We ran DFT (PBE) on MoCr3O8 in Pm and found that its enthalpy of formation is -1.87 eV atom⁻¹. We ran DFT (PBE) on Al3GaAs4 in R3m and found that its average electron effective mass is 0.08 m_0. When rock-salt cadmium oxide (at 6 GPa) is calculated with DFT (PBE), the atomic volume is 13.1 Å^3/atom. As measured, CdO (Fm-3m) at ambient pressure has a volume of 12.94 Å³/atom (diffraction). We ran GFN1-xTB (tight binding) on zinc-blende SiSn and found that its relative total energy (Cm phase taken as zero) is 191.0 meV per atom. We ran DFT (PBEsol) on spinel nickel cobalt sulfide (-1.2% biaxial strain in the (110) plane) and found that its atomic volume is 13.7 Å^3/atom. We ran DFT (PBE) on Ge3Si in R3m (-3% biaxial strain in the (10-10) plane) (remark: without LO-TO splitting) and found that its highest-frequency Γ mode without LO–TO splitting is 407 cm^-1. When MgZnIn4O8 in F-43m is calculated with WC, the computed lowest direct bandgap is 1.401 eV. When CoNi3GeSi3 in Pm is calculated with r2SCAN+rVV10 (remark: doubtful: it includes the strain energy of another functional's geometry), the enthalpy of formation is -0.43 eV atom⁻¹. We ran DFT-LDA on CoAg2Al2 in R-3m (spins ferromagnetic) (remark: doubtful: it includes the strain energy of another functional's geometry) and found that its enthalpy of formation is -0.13 eV atom⁻¹. When ZnCdCu2F8 in Cmme is calculated with r2SCAN meta-GGA (remark: doubtful: it includes the strain energy of another functional's geometry), the enthalpy of formation is -2.14 eV atom⁻¹. When InLi7O4 in C2/m is calculated with MACE-MPA-0 (machine-learned potential), the min. optical phonon freq. at Γ (imag. as negative) is -204.2 cm^-1. When wurtzite silicon carbide (started as wurtzite) is calculated with DFT (PBEsol), the relative total energy (P3m1 phase taken as zero) is 3.19 meV per atom. When HfGeSi2O8 in Imm2 is calculated with HSE06@PBE, the computed lowest direct bandgap is 4.572 eV. We ran SevenNet-0 (machine-learned potential) on Zr3Tl in Pm-3n and found that its enthalpy of formation is -0.07 eV atom⁻¹. We ran DFT (PBE) on LaCoP4 in Pbam and found that its enthalpy of formation is -0.53 eV atom⁻¹. When RuNiSi4 in P4/mmm is calculated with MACE-MPA-0 (machine-learned potential) (remark: doubtful: it relaxed to a cell whose proportions differ from the given one's by over 8%), the enthalpy of formation is -0.37 eV atom⁻¹.